DFT results

1. zinc-blende CdTe (F-43m): SevenNet-l3i5+D3(BJ) (machine-learned potential) average volume per atom 34.7 A^3/atom; vs expt.: volume 34.01 Å³/atom (diffraction)